Compound & Symmetry & observed & Functional & Remark & Result \\
\hline
Rb2AgNbSe4 & Fddd & - & HSE06 hybrid DFT & - & computed least direct gap 2.65 eV \\
SrBi2O6 & P-31m & optical gap 2.0 eV (diffuse reflectance) & HSE06 hybrid DFT & - & computed least direct gap 2.90 eV; computed band gap with spin-orbit coupling 2.79 eV \\
BeSiAsP & Cc & - & HSE06 hybrid DFT & - & computed least direct gap 1.69 eV \\
Sr3SnO5 & I4/mcm & - & HSE06 hybrid DFT & - & computed least direct gap 2.69 eV \\
rhombohedral barium titanate & - & BaTiO3 (tetragonal, P4mm): smallest direct gap 3.13 eV (single crystal, 298 K, from k^2 extrapolation, optical absorption edge) & HSE06 hybrid DFT & - & computed least direct gap 4.15 eV \\
Tm2Sn2O7 & Fd-3m & - & HSE06 hybrid DFT & 4f levels left out & computed least direct gap 4.56 eV; computed band gap with spin-orbit coupling 4.54 eV \\
InSiS3 & P-31m & - & HSE06 hybrid DFT & - & computed least direct gap 2.93 eV \\
RbCuPtSe5 & P2_1/m & - & HSE06 hybrid DFT & - & computed least direct gap 2.06 eV \\
Sr4Cu2O7 & P21/c & - & HSE06 hybrid DFT & - & computed least direct gap 2.31 eV \\
CuNbO3 & C2/m & smallest direct gap 2.09 eV (powder, diffuse reflectance) & HSE06 hybrid DFT & - & computed least direct gap 2.43 eV; density 4.83 g/cm³; energy above competing phases 12 meV/atom \\
ScRuAl & P4/nmm & - & r2SCAN meta-GGA & - & computed least direct gap 0.40 eV \\
beta-cadmium diphosphide & P4_32_12 & band gap 2.02 eV (single crystal, 293 K) & HSE06 hybrid DFT & - & computed least direct gap 2.30 eV; computed band gap with spin-orbit coupling 2.13 eV \\
γ-Cu3SbS3 & - & Cu3SbS3 (I-43m): band gap 1.0 eV (approximate); Cu3SbS3 (skinnerite, P21/c): density 5.1 g/cm³ (calculated from X-ray cell) & HSE06 hybrid DFT & - & computed least direct gap 2.12 eV; computed band gap with spin-orbit coupling 2.02 eV; density 4.86 g/cm³; energy above competing phases -10 meV/atom \\
scheelite-type bismuth arsenate & - & density 7.64 g/cm³ (tetrarooseveltite, scheelite type, from X-ray cell) & PBE0 & - & computed least direct gap 5.30 eV; density 7.64 g/cm³; energy above competing phases 14 meV/atom \\
Zr3GeO8 & I-42m & - & HSE06 hybrid DFT & - & computed least direct gap 5.93 eV \\
Mg2P2Se6 & R-3 & - & HSE06 hybrid DFT & - & computed least direct gap 3.01 eV \\